First-principles data

AM05 predicts that the Na-Au-Zn-Sn compound NaAuZn2Sn (space group I4mm) has a volume of 20.3 Å³ per atom.
DFT (PBEsol) predicts that LaMo2Si2C (space group P4/mmm) (+0.8% [110] uniaxial strain) (remark: without LO-TO splitting) has a highest zone-center phonon frequency of 544 cm⁻¹.
HSE06 hybrid DFT predicts that In3AlP3As (space group Amm2) has a volume of 24.9 Å³ per atom.
SOGGA gives Rb5H4Cl (space group Immm) a mean electron effective mass of 0.57 electron masses.
r2SCAN meta-GGA gives MgSc2O4 (magnesium scandium oxide) (space group Cmce) a formation energy of -3.38 eV per atom.
PET-OMat-S (machine-learned potential) gives the Ca-Rh-Pt compound Ca2RhPt3 (space group R-3m) a bulk modulus of 130 GPa.
r²SCAN+D4 predicts that BeZnSe2 (space group P-4m2) has a lowest optical phonon at the zone centre (negative if imaginary) of 103.5 cm⁻¹, a mean electronic relative permittivity of 5.976, a long-wavelength refractive index (mean over directions) of 2.445 and a birefringence (extraordinary less ordinary index) of 0.022.
HSE06 hybrid DFT gives BaIn2O4 (barium indium oxide) (space group P6322) a calculated smallest direct gap of 2.872 eV. Measurements on BaIn2O4 (monoclinic, P21/c) find a band gap of 2.8 eV (powder, diffuse reflectance).
DFT (PBEsol) predicts that Y4HfZrP6 (yttrium hafnium zirconium phosphide) (space group Cmmm) (remark: doubtful: it relaxed to a cell whose proportions differ from the given one's by over 8%) has a calculated band gap of 0.00 eV.
r2SCAN meta-GGA predicts that Pd5PtGe3 (palladium platinum germanide) (space group Amm2) has a volume of 15.1 Å³ per atom.
HSE06 hybrid DFT gives RbMgP (space group P4/nmm) (on the lattice of KMgP) a calculated smallest direct gap of 2.507 eV.
DFT (PBEsol) predicts that monoclinic AgCNS (sheared by +3% between the [010] and [100] axes) (remark: without LO-TO splitting) has a highest zone-center phonon frequency of 2141 cm⁻¹. Measurements on unstrained AgCNS (C2/c) find a highest zone-centre phonon of 2150 cm⁻¹ (powder, Raman).
MACE-MPA-0 (machine-learned potential) gives PdAl2 (space group Fm-3m) (remark: without LO-TO splitting) a highest zone-center phonon frequency of 277 cm⁻¹.
r2SCAN meta-GGA gives CuPdAs (copper palladium arsenide) (space group F-43m) a volume of 16.1 Å³ per atom.
r2SCAN meta-GGA predicts that VB2 (vanadium boride) (space group R-3m) (-0.8% [0001] uniaxial strain) has a density of states within about 0.2 eV of the Fermi level of 0.179 states/eV per atom, an energy relative to the unstrained cell of 0.994 meV/atom and a uniaxial stress, positive in tension of -4.934 GPa.
HSE06 hybrid DFT gives the La-Cu-Sn compound LaCuSn3 (space group I4mm) a density of states within about 0.2 eV of the Fermi level of 0.353 states/eV per atom.
r2SCAN meta-GGA predicts that Co4Mn3Fe (space group Im-3m) has a density of states within about 0.2 eV of the Fermi level of 0.616 states/eV per atom, a spin polarisation near the Fermi level of 66.92 % and a largest spin moment on one atom of 3.072 μB.
optB88-vdW gives HfNbTi2C4 (hafnium niobium titanium carbide) (space group Cmmm) a volume of 11.1 Å³ per atom.
r²SCANh gives Mg3BN3 (space group P4/mmm) a calculated smallest direct gap of 1.499 eV.
DFT (PBEsol) gives Ba3Sn2O7 (space group Cmmm) a static dielectric constant of 27.1.
r²SCAN+D4+SOC gives Cd2Zn3Se4Te (space group Imm2) (remark: doubtful: it includes the strain energy of another functional's geometry) a formation energy of -0.72 eV per atom.
r2SCAN meta-GGA gives Ba4AsSe2I (space group P2/m) a volume of 39.0 Å³ per atom.
r2SCAN meta-GGA gives BaZnF5 (space group C2/c) (remark: without LO-TO splitting) a highest zone-center phonon frequency of 560 cm⁻¹.
MS-PBEl predicts that ZrSi2 (zirconium silicide) (space group P6422) has a density of states within about 0.2 eV of the Fermi level of 0.410 states/eV per atom.
HSE06 hybrid DFT predicts that In4GaN3As2 (space group R3m) has a density of states within about 0.2 eV of the Fermi level of 0.116 states/eV per atom.
evGW0@r²SCAN gives β-cristobalite SiO2 (space group I-42d) (+4.5% shear strain between [110] and [001]) a calculated smallest direct gap of 9.394 eV. Measurements on unstrained SiO2 (P42/mnm) find an optical gap of 8.75 eV (single crystal, 290 K, optical absorption threshold).
PET-OMAD-S (machine-learned potential) predicts that Na2CuSiS2Se2 (space group Fmm2) has a lowest optical phonon at the zone centre (negative if imaginary) of 69.54 cm⁻¹.
DFT (PBEsol) gives the La-Ir-Rh compound LaIrRh (space group Imma) a longitudinal speed of sound in a polycrystal of 4.406 km/s, a transverse speed of sound in a polycrystal of 2.139 km/s and an elastic Debye temperature of 271.3 K.
HSE06+D3(BJ) predicts that WHfS4 (space group P-6m2) (on the lattice of WMoS4) has a calculated band gap of 0.00 eV.
DFT (PBEsol) gives Ga7AlN5As3 (space group P3m1) an elastic constant C33 of 241.1 GPa, an elastic constant C44 of 48.95 GPa, a Poisson's ratio (Hill average) of 0.312, a Vickers hardness (empirical estimate) of 7.517 GPa, a longitudinal speed of sound in a polycrystal of 5.700 km/s and a transverse speed of sound in a polycrystal of 2.979 km/s.
vdW-DF3-opt1 gives VTiSiC3 (space group P3m1) (sheared by +2.4% between the [11-20] and [1-100] axes) a density of states within about 0.2 eV of the Fermi level of 0.435 states/eV per atom.
r²SCAN+rVV10 predicts that the W-Ir-Al compound WIr4Al5 (space group P4/mmm) has a calculated band gap of 0.00 eV.